{"formula": "Y4CI5(401)", "sg": "C2/m, #12", "xc": "r²SCAN+rVV10", "surface energy [J/m^2]": 0.30}
{"formula": "MnVTe3", "sg": "R-3, #148", "xc": "r²SCAN+rVV10", "cell volume per atom [Å^3/atom]": 25.6}
{"formula": "ZrIrSn(30-32)", "sg": "P-62m, #189", "xc": "DFT-PBEsol", "surface energy [J/m^2]": 1.60}
{"formula": "ZnBe2Se3", "sg": "Cc, #9", "case": "Al dopant on a Be site (AlBe)", "xc": "the study of a defect in HSE06 (with r²SCAN's lattice and size correction)", "acceptor transition level of the defect above the valence band maximum (HSE06) [eV]": 3.13, "depth of the deepest CTL from the closest band edge (HSE06 hybrid functional) [eV]": 0.39, "HSE06 depth of the Al donor level below the CBM [eV]": 0.39}
{"formula": "KZn4As2P", "sg": "R-3m, #166", "xc": "r²SCAN+rVV10", "enthalpy of formation [eV atom⁻¹]": -0.36}
{"formula": "GaTe", "sg": "I4/mmm, #139", "observed": "GaTe (C2/m): volume = 29.94 Å³/atom (diffraction)", "xc": "DFT-PBEsol", "cell volume per atom [Å^3/atom]": 24.4}
{"formula": "MnN", "sg": "F-43m, #216", "xc": "DFT-r2SCAN", "theoretical density [g/cm³]": 5.22, "E_compound − E_competing phases [meV atom⁻¹]": 149, "cohesive energy [eV atom⁻¹]": 4.45, "N(EF) [per eV per atom]": 0.69}
{"formula": "CdCN2", "sg": "R-3m, #166", "xc": "B3LYP", "enthalpy of formation [eV atom⁻¹]": 0.09}
{"formula": "CsSb2S4", "sg": "P-1, #2", "xc": "r²SCAN+rVV10", "cell volume per atom [Å^3/atom]": 28.2}
{"formula": "PtICl(10-11)", "sg": "R-3m, #166", "xc": "r²SCAN+rVV10", "E_vac − E_VBM [eV]": 5.75}
{"formula": "AgBi3Ta12O36", "sg": "P1, #1", "xc": "DFT-r2SCAN", "net magnetic moment μ [μB per atom]": 0.00}
{"formula": "Zn2GeTe4", "sg": "I-42m, #121", "xc": "DFT-HSE06", "net magnetic moment μ [μB per atom]": 0.00}
{"formula": "SrGa2S4", "sg": "Cccm, #66", "xc": "r²SCAN+rVV10", "theoretical density [g/cm³]": 3.60, "E_compound − E_competing phases [meV atom⁻¹]": 15, "cohesive energy [eV atom⁻¹]": 4.26}
{"formula": "Na2AgAlP2", "sg": "Cmce, #64", "xc": "r²SCAN+rVV10", "theoretical density [g/cm³]": 3.47, "E_compound − E_competing phases [meV atom⁻¹]": 19, "cohesive energy [eV atom⁻¹]": 3.23}
{"formula": "stannite Cu2ZnSiTe4", "sg": "I-42m", "observed": "band gap = 1.47 eV (stannite, 300 K, direct)", "xc": "an optimally tuned hybrid with spin-orbit coupling", "calculated band gap Eg [eV]": 0.96}
{"formula": "half-Heusler HfNiSn", "sg": "F-43m", "xc": "DFT-r2SCAN", "bulk modulus B0 [GPa]": 138}
{"formula": "BaAs2(010)", "sg": "Pc, #7", "xc": "r²SCAN+rVV10", "remark": "may be polar", "surface energy [J/m^2]": 0.65}
{"formula": "Ti5MoN6", "sg": "C2/m", "xc": "DFT-PBEsol", "theoretical density [g/cm³]": 6.20, "E_compound − E_competing phases [meV atom⁻¹]": 30, "N(EF) [per eV per atom]": 0.43}
{"formula": "Y2RhGa", "sg": "P2_1/m, #11", "xc": "r²SCAN+rVV10", "cell volume per atom [Å^3/atom]": 22.2}
{"formula": "NaGeN", "sg": "P63mc", "xc": "DFT-r2SCAN", "shear modulus G [GPa]": 55, "Young's modulus [GPa]": 134}
{"formula": "Zr2TiO6(102)", "sg": "P2_1/c, #14", "xc": "DFT-r2SCAN", "surface energy [J/m^2]": 1.17}
{"formula": "Bi10Mo3O24", "sg": "C2", "case": "interstitial Co", "xc": "the study of a defect (r²SCAN, against HSE06's band edges)", "E_form (mid-gap Fermi level, growth conditions favoring the defect) [eV]": 1.08, "energy to form the interstitial from its elemental reservoir at a mid-gap Fermi level [eV]": 0.81}
{"formula": "Ge4Se9", "sg": "Pca2_1, #29", "xc": "r²SCAN+rVV10", "bulk modulus B0 [GPa]": 14}
{"formula": "CaSbF5", "sg": "Cmcm, #63", "xc": "r²SCAN+rVV10", "enthalpy of formation [eV atom⁻¹]": -3.27}
{"formula": "LaPt2Al", "sg": "Pnma, #62", "xc": "DFT-r2SCAN", "net magnetic moment μ [μB per atom]": 0.00}
{"formula": "YRh3As2", "sg": "C2/m, #12", "xc": "DFT-r2SCAN", "enthalpy of formation [eV atom⁻¹]": -0.94}
{"formula": "Cd7Pb2", "sg": "R-3m, #166", "xc": "DFT-r2SCAN", "net magnetic moment μ [μB per atom]": 0.00}
{"formula": "YHf2N3(10-11)", "sg": "P6_3mc, #186", "xc": "DFT-r2SCAN", "surface energy [J/m^2]": 2.05}
{"formula": "LaRu2SiC(112)", "sg": "Cmcm, #63", "xc": "DFT-r2SCAN", "E_vac − EF [eV]": 3.69}
{"formula": "ordered CdTe0.5Se0.5", "sg": "I-42d, #122", "xc": "r²SCAN+rVV10", "theoretical density [g/cm³]": 5.71, "E_compound − E_competing phases [meV atom⁻¹]": 7, "cohesive energy [eV atom⁻¹]": 2.57}
{"formula": "CaTiSiO5", "sg": "C2/c, #15", "xc": "the study of doping limits (r²SCAN, against HSE06's band edges)", "p-type Fermi-level pinning energy above the valence-band maximum [eV]": 1.76, "n-type dopability limit below the conduction-band minimum (CBM) [eV]": -0.29}
{"formula": "ZrSeCl", "sg": "Pmmn, #59", "case": "anion: Se", "xc": "r²SCAN+rVV10", "energy change on hydrolysis to give H2Se [eV per H₂O]": -0.56}